* orthorhombic Th$_{3}$NiSi$_{2}$ (Pnma, orthorhombic): r2SCAN (remark: the magnetic order is undecided) maximum local magnetic moment 0.08 μ_B, volume magnetization μ$_{0M}$ 0.03 T, abs(P(E$_{F}$)) 5 %
* cubic CaCu$_{3}$Ge$_{4}$O$_{12}$ (Im-3, cubic): r²SCAN+U maximum local magnetic moment 0.71 μ_B, volume magnetization μ$_{0M}$ 0.19 T, ferromagnetic stabilization energy relative to the lowest competing magnetic order 1 meV per magnetic atom; vs measured: ordered moment = 1.1 μB (polycrystal, for Cu, 5 K, SQUID saturation magnetization per Cu)
* V$_{2}$SnC MAX phase (P6$_{3}$/mmc, hexagonal): r2SCAN (remark: the magnetic order is undecided) maximum local magnetic moment 0.31 μ_B, volume magnetization μ$_{0M}$ 0.00 T, abs(P(E$_{F}$)) 0.00 %, ferromagnetic stabilization energy relative to the lowest competing magnetic order -1 meV per magnetic atom
* FeTa2S6 (P-31m): r²SCAN+U maximum local magnetic moment 3.51 μ_B, volume magnetization μ$_{0M}$ 0.00 T, ferromagnetic stabilization energy relative to the lowest competing magnetic order -21 meV per magnetic atom